Simulation summary

Cd6S5Se [P3m1] was studied in SevenNet-0 (machine-learned potential) (remark: without LO-TO splitting), where its highest zone-center phonon frequency equals 273 cm-1.
nickeline (nickel monoarsenide) (-2% isotropic strain within the (0001) plane) was studied in GGA-PBE (remark: without LO-TO splitting), where its highest zone-center phonon frequency equals 265 cm-1.
CaZn2O3 [P3m1, no. 156] was studied in SevenNet-0 (machine-learned potential) (remark: without LO-TO splitting), where its highest zone-center phonon frequency equals 560 cm-1.
Within PBE+D3(BJ), Al3InP4 [P-43m] (-0.5% uniaxial strain along [001]) (remark: without LO-TO splitting) is found to have a highest zone-center phonon frequency of 438 cm-1.
GaAl3As4 [Cm, no. 8] (under +1.5% shear between [001] and [010]) was studied in LDA (remark: without LO-TO splitting), where its highest zone-center phonon frequency equals 380 cm-1.
Al2Mo [Fm-3m, no. 225] was studied in PET-OMat-S (machine-learned potential) (remark: without LO-TO splitting), where its highest zone-center phonon frequency equals 265 cm-1.
Within rVV10, PbGeCTe [R3m, no. 160] (in the PbSiCTe lattice) (remark: without LO-TO splitting) is found to have a highest zone-center phonon frequency of 651 cm-1.
Within PET-OMAD-S+D3(BJ) (machine-learned potential), Mg2Cd3Hg3S8 [P222] (remark: without LO-TO splitting) is found to have a highest zone-center phonon frequency of 375 cm-1.
Within r²SCAN, Al3PAs2 [I-4m2, no. 119] (remark: without LO-TO splitting) is found to have a highest zone-center phonon frequency of 434 cm-1.
Re3Rh5 [Pmm2, no. 25] was studied in MACE-MPA-0 (machine-learned potential) (remark: without LO-TO splitting), where its highest zone-center phonon frequency equals 218 cm-1.
InNbO2 [R-3m, no. 166] was studied in MACE-MPA-0 (machine-learned potential) (remark: without LO-TO splitting), where its highest zone-center phonon frequency equals 443 cm-1.
TiTa2 [Fd-3m, no. 227] (in the HfTa2 lattice) was studied in MACE-MPA-0 (machine-learned potential) (remark: without LO-TO splitting), where its highest zone-center phonon frequency equals 171 cm-1.
Within PET-MAD-S 1.6 (machine-learned potential), InH2F [P4/mmm, no. 123] (remark: without LO-TO splitting) is found to have a highest zone-center phonon frequency of 1669 cm-1.
Sc2InN3 [P4/mmm, no. 123] (uniaxial ε_[001] = +4.5%, ε⊥ = 0) was studied in GGA-PBEsol (remark: without LO-TO splitting), where its highest zone-center phonon frequency equals 557 cm-1.
Within GGA-PBEsol, NiSi2 [Fm-3m] (+3% uniaxial strain along [001]) (remark: without LO-TO splitting) is found to have a highest zone-center phonon frequency of 340 cm-1.
Within r²SCAN, In6PAs2Sb3 [P3m1, no. 156] (remark: without LO-TO splitting) is found to have a highest zone-center phonon frequency of 302 cm-1.
Within PET-OMat-S (machine-learned potential), Cd2SeTe [P3m1, no. 156] (remark: without LO-TO splitting) is found to have a highest zone-center phonon frequency of 162 cm-1.
Within GGA-PBE, TaSbO5 [Pm, no. 6] (uniaxial [010] strain of +3.6%) (remark: without LO-TO splitting) is found to have a highest zone-center phonon frequency of 856 cm-1.
Ag2InSn [P3m1, no. 156] was studied in SevenNet-0 (machine-learned potential) (remark: without LO-TO splitting), where its highest zone-center phonon frequency equals 130 cm-1.
Ge2SSe3 [C2, no. 5] was studied in SevenNet-0 (machine-learned potential) (remark: without LO-TO splitting), where its highest zone-center phonon frequency equals 321 cm-1.
Within r²SCAN, strontium zirconium oxide [Pm-3m, no. 221] (at p = 5 GPa) (remark: without LO-TO splitting) is found to have a highest zone-center phonon frequency of 605 cm-1.
Within PBE+D3(BJ), W2S3Se [P-3m1, no. 164] ((0001) plane strained biaxially by +2.4%, remaining dimensions unchanged) (remark: without LO-TO splitting) is found to have a highest zone-center phonon frequency of 419 cm-1.
Measurements on GaSb (F-43m) find a highest zone-centre phonon of 226 cm⁻¹ (by Raman scattering, on a bulk sample). wurtzite GaSb [P63mc] (-1.5% uniaxial strain along [0001]) was studied in GGA-PBE (remark: without LO-TO splitting), where its highest zone-center phonon frequency equals 208 cm-1.
Within PET-OMat-S (machine-learned potential), Cs2InYBrCl5 [I4mm, no. 107] (remark: without LO-TO splitting) is found to have a highest zone-center phonon frequency of 260 cm-1.